DFT results

With GFN1-xTB (tight binding), we obtain for rock-salt TiN (Fm3̄m, No. 225) (+1.6% uniaxial strain along [111]) (remark: without LO-TO splitting) a highest-frequency Γ mode without LO–TO splitting of 281 cm⁻¹. With PBEsol, we obtain for AlB2-type ZrB2 (P6/mmm) (remark: without LO-TO splitting) a highest-frequency Γ mode without LO–TO splitting of 787 cm⁻¹. Calculations on B3 AlAs (-0.75% biaxial strain in the (110) plane) with r²SCAN+D3(BJ) (remark: without LO-TO splitting) yield a highest-frequency Γ mode without LO–TO splitting of 370 cm⁻¹. Measurements on unstrained AlAs (zinc blende, F-43m) find a highest zone-centre phonon of 363 cm⁻¹ (Raman). With PBEsol, we obtain for rhombohedral GaBP₂ (R3m, No. 160) (remark: without LO-TO splitting) a highest-frequency Γ mode without LO–TO splitting of 723 cm⁻¹. Calculations on Heusler MgNi2In (Fm-3m) with PBEsol (remark: without LO-TO splitting) yield a highest-frequency Γ mode without LO–TO splitting of 288 cm⁻¹. With PET-OMat-S (machine-learned potential), we obtain for theta-TaN (P-6m2) (remark: without LO-TO splitting) a highest-frequency Γ mode without LO–TO splitting of 530 cm⁻¹. Calculations on omega-phase Ti (-1.5% biaxial strain in the (0001) plane, other dimensions held) with GFN1-xTB (tight binding) (remark: without LO-TO splitting) yield a highest-frequency Γ mode without LO–TO splitting of 304 cm⁻¹. Calculations on KNaTe (P4/nmm) with PBEsol (remark: without LO-TO splitting) yield a highest-frequency Γ mode without LO–TO splitting of 185 cm⁻¹. Calculations on tetragonal IrPtNiAl₃ (P4mm, No. 99) with PBEsol (remark: without LO-TO splitting) yield a highest-frequency Γ mode without LO–TO splitting of 403 cm⁻¹. With LDA, we obtain for zinc-blende CdTe (F4̄3m, No. 216) (+1% biaxial strain in the (001) plane) (remark: without LO-TO splitting) a highest-frequency Γ mode without LO–TO splitting of 148 cm⁻¹. Experiment gives unstrained CdTe (F-43m) a highest zone-centre phonon of 141 cm⁻¹ (Raman scattering). Calculations on AuIn2 (Fm-3m) (+1% biaxial strain in the (111) plane) with PET-MAD-S 1.6 (machine-learned potential) (remark: without LO-TO splitting) yield a highest-frequency Γ mode without LO–TO splitting of 114 cm⁻¹. With PBEsol, we obtain for cubic BAs (F-43m) (at 12 GPa) (remark: without LO-TO splitting) a highest-frequency Γ mode without LO–TO splitting of 746 cm⁻¹. Experiment gives BAs (zinc blende, F-43m) at ambient pressure a highest zone-centre phonon of 697.7 cm⁻¹ (single crystal, Raman spectroscopy). With PBEsol, we obtain for rock-salt ZrN (remark: without LO-TO splitting) a highest-frequency Γ mode without LO–TO splitting of 501 cm⁻¹. With MACE-MPA-0 (machine-learned potential), we obtain for hexagonal NbB₂ (+0.5% uniaxial strain along [0001]) (remark: without LO-TO splitting) a highest-frequency Γ mode without LO–TO splitting of 763 cm⁻¹. With PBE, we obtain for TiAgIr2 (P4/mmm) (on the lattice of TiAgAl2) (remark: without LO-TO splitting) a highest-frequency Γ mode without LO–TO splitting of 182 cm⁻¹. Calculations on L12 Ni₃Ge (Pm3̄m, No. 221) (at 12 GPa) with r2SCAN (remark: without LO-TO splitting) yield a highest-frequency Γ mode without LO–TO splitting of 330 cm⁻¹. Calculations on rock-salt ZrB (Fm-3m) with r2SCAN (remark: without LO-TO splitting) yield a highest-frequency Γ mode without LO–TO splitting of 423 cm⁻¹. With SevenNet-l3i5 (machine-learned potential), we obtain for rhombohedral NaInF₂ (R3̄m, No. 166) (remark: without LO-TO splitting) a highest-frequency Γ mode without LO–TO splitting of 408 cm⁻¹. With PBEsol, we obtain for T2-MgAl₂C₂ (P3̄m1, No. 164) (at 2 GPa) (remark: without LO-TO splitting) a highest-frequency Γ mode without LO–TO splitting of 661 cm⁻¹. With PBEsol, we obtain for parascandolaite (KMgF₃) (remark: without LO-TO splitting) a highest-frequency Γ mode without LO–TO splitting of 471 cm⁻¹. As measured, KMgF3 (Pm-3m) has a highest zone-centre phonon of 457 cm⁻¹ (at room temperature, by far-infrared reflectivity, on a single crystal). Calculations on cubic LiAu₂Al (Fm3̄m, No. 225) with LDA (remark: without LO-TO splitting) yield a highest-frequency Γ mode without LO–TO splitting of 387 cm⁻¹. With PBEsol, we obtain for tetragonal YGaN₂ (P4̄m2, No. 115) (at 5 GPa) (remark: without LO-TO splitting) a highest-frequency Γ mode without LO–TO splitting of 625 cm⁻¹. Calculations on Pt2Si (I4/mmm) (at 6 GPa) with SevenNet-l3i5 (machine-learned potential) (remark: doubtful: this method may have relaxed the cell to another structure than the given one; without LO-TO splitting) yield a highest-frequency Γ mode without LO–TO splitting of 302 cm⁻¹. With PET-OMAD-S (machine-learned potential), we obtain for marcasite FeS₂ (Pnnm, No. 58) (remark: without LO-TO splitting) a highest-frequency Γ mode without LO–TO splitting of 459 cm⁻¹. Experimentally, it has a highest zone-centre phonon of 455 cm⁻¹ (Raman scattering).